Calculated properties

Crystal & Symmetry & System & Theory & Computed bandgap [eV] & measured \\
\hline
Cr1 Mo1 P2 & P$\bar{6}$m2, #187 & 2/2 superlattice & r2SCAN-L & 0.00 & - \\
Ag2 Al1 Ga1 S4 & P3m1, #156 & 1/1 superlattice & HSE06 & 1.95 & - \\
BaSbO3 & C2/m & - & HSE06 & 1.55 & BaSbO3 (breathing-distorted cubic perovskite, Fm-3m): smallest direct gap 2.54 eV (powder, 300 K, diffuse reflectance spectroscopy) \\
Ba1 O1 Sr1 Te1 & P4/nmm, #129 & 1/1 superlattice & DSH & 3.05 & - \\